Computed values

When Al3GaSb2Bi2 in Fmm2, #42 is calculated with MACE-MPA-0 (machine-learned potential), the speed of sound (shear waves, polycrystal) is 1.976 km s⁻¹ and the Debye temperature ΘD from the average sound velocity is 208.6 K.
We ran HSE06+BSE on orthorhombic perovskite KNbO3 (-1.2% biaxial strain in the (001) plane) and found that its electron–hole binding energy of the lowest direct excitonic state is 0.391 eV, its lowest bright exciton energy is 4.000 eV and its refractive index at 589 nm including excitonic effects is 2.340. Experiment gives unstrained KNbO3 (Amm2) a refractive index of 2.33 (at 633 nm).
When V3Mo in Fm-3m is calculated with r2SCAN-L, the V/N is 13.9 A^3/atom.
When the niobium vanadium carbide NbV2C in Cmcm, #63 is calculated with PET-OMat-S (machine-learned potential), the arithmetic mean of the Voigt and Reuss shear moduli is 137.2 GPa, the VRH Young's modulus is 347.5 GPa, the Poisson's ratio (Hill) is 0.266, the polycrystalline P-wave velocity is 7.767 km s⁻¹, the speed of sound (shear waves, polycrystal) is 4.386 km s⁻¹ and the Debye temperature ΘD from the average sound velocity is 633.8 K.
We ran AM05 on Na2PdF3Br in Amm2, #38 and found that its E_form is -1.85 eV/atom.
When the zinc cadmium titanium oxide ZnCdTi4O10 in Amm2, #38 is calculated with DFT-HSE06, the ρ_calc is 3.951 g cm⁻³, the mean nearest-neighbour (NN) spacing is 1.825 Å, the unit-cell parameter a is 11.64 Å, the lattice constant b is 3.671 Å, the cell length c is 10.41 Å and the mean nearest-neighbour (NN) distance of zinc for a coordination number of 4 is 2.059 Å.
We ran MACE-MPA-0 (machine-learned potential) on the Ti-Pt-Al compound TiPt4Al in Cmmm, #65 and found that its V/N is 15.3 A^3/atom.
We ran SevenNet-l3i5 (machine-learned potential) on Rb3SO4F in P-43m, #215 and found that its E_form is -2.05 eV/atom.
We ran DFT-r2SCAN on the lithium sodium niobium sulfide LiNaNb2S6 in Pmm2, #25 and found that its E_form is -1.06 eV/atom.
We ran HSE12s on the scandium hafnium nitride Sc2HfN3 in Immm, #71 and found that its density of states within about 0.2 eV of the Fermi energy is 0.154 states/eV per atom.
When Heusler-type Mn3Si (-1.2% uniaxial strain along [001]) is calculated with PET-OMat-S (machine-learned potential), the total energy per atom referenced to zero strain is 1.301 meV atom⁻¹ and the uniaxial stress (tension positive) is -3.095 GPa.
We ran DFT-PBEsol on the Ag-Al compound AgAl7 in Cmmm, #65 (on the lattice of CuAl7) and found that its ρ(300 K) is 5.3 μΩ-cm.
When the silver aluminum sulfide AgAlS2 in P3m1, #156 (+1.5% biaxial strain in the (11-20) plane) is calculated with DFT-PBEsol, the V/N is 18.2 A^3/atom. Experiment gives unstrained AgAlS2 (P3m1) a volume of 18.14 Å³/atom (diffraction).
When HfZr2Cu in P4/mmm (+0.8% biaxial strain in the (001) plane) is calculated with r2SCAN+SOC, the V/N is 20.1 A^3/atom.
We ran DFT-r2SCAN on the hafnium zirconium vanadium nitride Hf2ZrVN4 in P4mm, #99 (on the lattice of Hf2ZrTiN4) and found that its density of states within about 0.2 eV of the Fermi energy is 0.284 states/eV per atom, its spin polarization ratio near the Fermi energy is 20.71 % and its highest spin moment of any atom is 1.861 Bohr magnetons.
When Mg2ZnC3N6 in C2/m, #12 is calculated with MACE-MPA-0 (machine-learned potential), the V/N is 11.4 A^3/atom.